HSE06@PBE predicts that the (11-20) surface of LaYO3 (P3m1) (3.8 Å film) has an ionization energy of 5.54 eV.
HSE06 gives a two-dimensional crystal of tetragonal CuInTe2 (P-4m2, no. 115) (3L) an ionization energy of 4.84 eV.
PBEsol predicts that the monoclinic AlGaS3 (010) surface (C2/m, no. 12) (7.2 Å thick) has an ionization energy of 5.34 eV.
LDA gives the tetragonal O2Zr (100) surface (7.1 Å thick) an ionization energy of 6.10 eV.
LDA predicts that the wurtzite OZn (10-10) surface (11.2 Å thick) has an ionization energy of 6.20 eV. In the lab, the (10-10) surface of OZn (P63mc) shows an ionisation energy of 7.82 eV ((10-10) face).
PBE0@PBE gives the rhombohedral PbSeSnTe (11-20) surface (R3m, no. 160) (8.9 Å thick) an ionization energy of 5.25 eV.
r2SCAN predicts that a slab cut parallel to the (001) plane of FeS2 (thickness: approx. 8 Å) has an ionization energy of 5.13 eV.
r2SCAN predicts that the orthorhombic Ba3P4 (010) surface (Fdd2, no. 43) (4.6 Å thick) has an ionization energy of 2.75 eV.
WC gives the rock salt SrTe (110) surface (7.1 Å thick) an ionization energy of 3.40 eV.
RPBE gives the (001) surface of SnF2 (P41212) (10.7 Å film) an ionization energy of 5.48 eV.
HSE06 predicts that a slab cut parallel to the (001) plane of CdO (roughly 12 Å in thickness, outermost Cd sites occupied by Sr) has an ionization energy of 3.78 eV.
HSE06+D3(BJ) predicts that the rhombohedral AlBiGaSb (11-20) surface (R3m, no. 160) (9.0 Å thick) has an ionization energy of 4.73 eV.
revPBE predicts that a two-dimensional crystal of CdI2-type HfSe2 (2L) has an ionization energy of 5.50 eV.
PBE predicts that the (010) surface of GaAl2Sb3 (Cm) (13.0 Å film) has an ionization energy of 4.66 eV.
PBE predicts that the (010) surface of Ta2O5 (Cmmm) (13.1 Å film) has an ionization energy of 5.61 eV.
HSE03 predicts that the orthorhombic HfO4Zr (010) surface (Pmmn, no. 59) (7.2 Å thick) has an ionization energy of 6.89 eV.
revTPSS gives the (010) surface of In3PSb2 (Imm2) (20.1 Å film) an ionization energy of 4.57 eV.
r2SCAN+rVV10 predicts that the α-CoNaO2 (11-20) surface (8.7 Å thick) has an ionization energy of 3.70 eV.
rev-vdW-DF2 predicts that the monoclinic GaInO3 (001) surface (C2/m, no. 12) (17.7 Å thick) has an ionization energy of 6.75 eV.
r2SCAN gives the (11-20) surface of KAsF6 (R-3) (11.1 Å film) an ionization energy of 10.09 eV.
LDA+U gives a two-dimensional crystal of orthorhombic Cl2CrO2V (Pmm2, no. 25) (1 ML) (remark: doubtful) an ionization energy of 6.43 eV.
LDA predicts that a two-dimensional crystal of rhombohedral BiSbSeTe2 (R3m, no. 160) (2L) (remark: doubtful) has an ionization energy of 5.69 eV.
PBE0@PBE predicts that a two-dimensional crystal of monoclinic MoS3TeW (Pm, no. 6) (1 ML) (remark: doubtful) has an ionization energy of 6.49 eV.
LAK predicts that a sheet of Ga2TeSe (P-3m1) (1 layer) (remark: doubtful) has an ionization energy of 5.23 eV.
PW91 gives a sheet of 3R-MoSe2 (R3m) (1 layer) an ionization energy of 5.35 eV.
PBE+D3(BJ) gives a two-dimensional crystal of rhombohedral GaS (R-3m, no. 166) (1 ML) an ionization energy of 6.28 eV. In the lab, GaS (P63/mmc) shows an ionisation energy of 6.5 eV.
RPBE+D3 gives a two-dimensional crystal of AsB an ionization energy of 4.79 eV.
r2SCAN predicts that the trigonal AlAsInP (11-20) surface (P3m1, no. 156) (6.2 Å thick) has an ionization energy of 5.71 eV.
HSE06 gives the trigonal Hg2MgS2Se (11-20) surface (P3m1, no. 156) (8.4 Å thick) an ionization energy of 6.30 eV.
LDA gives a two-dimensional crystal of trigonal BiGe2S5Sb (P3m1, no. 156) (1 ML) (remark: doubtful) an ionization energy of 5.80 eV.
PBEsol predicts that the orthorhombic AlBN2 (010) surface (Pmc2_1, no. 26) (15.1 Å thick) has an ionization energy of 5.31 eV.
PBE0@PBE predicts that the beta-Ge3N4 (0001) surface (7.7 Å thick) has an ionization energy of 7.17 eV.